formula; symmetry; case; method; average volume per atom [Å³/atom]; expt.
Hf2GaSb3; P-4m2; at 4.5 GPa; PET-MAD-S 1.6 (machine-learned potential); 21.2; -
tetragonal BaTiO3; -; -1.6% isotropic strain within the (110) plane; PBEsol; 12.4; unstrained BaTiO3 (P4mm): volume 12.86 Å³/atom (diffraction)
orthorhombic PtAu3; Pmm2; -; r2SCAN; 16.9; -
tetragonal ZnInGaS4; I-4; -; PBEsol; 21.8; -
tetragonal MgLaGa2; P4/mmm; -; PBEsol; 22.5; -
inverse Heusler Mn2RuSn; F-43m; -0.5% biaxial strain in the (111) plane; r2SCAN+rVV10; 15.4; -
trigonal CaZnBiH; P3m1; -; PBEsol; 20.0; -
tetragonal MgIn2GeN4; I-42m; -; OFR2; 13.6; -
trigonal Ga2AlAsSb2; P3m1; -; r2SCAN; 27.0; -
RuRhSn4; I422; -; TM; 19.2; -
Pb2GeSi9; P3m1; -; PET-MAD-S 1.6 (machine-learned potential); 23.3; -
rhombohedral SrAg4Sb2; R-3m; -; HSE06; 23.8; volume 23.19 Å³/atom (295 K, diffraction)
zinc-blende GaSb; F-43m; -; MACE-MPA-0 (machine-learned potential); 29.8; -
monoclinic VMoS4; Pm; -; r2SCAN+D3(BJ); 17.3; -
V4WRu; Cmmm; -; PBEsol; 13.3; -
Cu2CdGeSe2S2; P1; -; PBEsol; 21.0; -
trigonal HfZrS2Te2; P-3m1; -; vdW-DF3-opt1; 25.4; -
cubic PoO2; Fm-3m; +2% isotropic strain within the (001) plane; HSE06; 13.7; unstrained PoO2 (Fm-3m): volume 15.33 Å³/atom (diffraction)
tetragonal CuZn3; I4/mmm; -; N12; 13.3; -
cubic Mo6RuCo; Pm-3; -; r2SCAN; 14.9; -
monoclinic Cd2Hg2ZnSe5; Cm; -0.75% isotropic strain within the (001) plane; LC-ωPBE; 26.3; -
orthorhombic SnO2; Fddd; -; PET-OMAD-S (machine-learned potential); 13.7; SnO2 (P42/mnm): volume 11.91 Å³/atom (diffraction)
BeZn2Se3; P3m1; -; SevenNet-l3i5 (machine-learned potential); 21.6; -
Mg2GeO4; Fd-3m; at 9 GPa; PET-OMat-S (machine-learned potential); 9.9; Mg2GeO4 (Fd-3m) at ambient pressure: volume 10.01 Å³/atom (diffraction)
La4Se3O4; Amm2; -1.6% biaxial strain in the (010) plane; LDA; 19.7; unstrained La4Se3O4 (Amm2): volume 21.19 Å³/atom (diffraction)
cubic Ba2LuTaO6; Fm-3m; -; HISS+SOC; 14.6; -
trigonal Ti3V3C2N4; P3m1; -; r2SCAN; 9.2; -
La2Ni2Sn; Immm; -; HISS+SOC; 22.1; -
trigonal Mg2PbS3; P-3m1; -; PET-OMat-S (machine-learned potential); 20.8; -
rhombohedral ScAgS2; R-3m; -; PET-OMAD-S (machine-learned potential); 22.2; -
triclinic AuGaTe2; P1; -1% isotropic strain within the (001) plane; r2SCAN+D3(BJ); 29.1; -
hexagonal Ni2Ge; P63/mmc; +1% isotropic strain within the (0001) plane; PBEsol; 11.6; -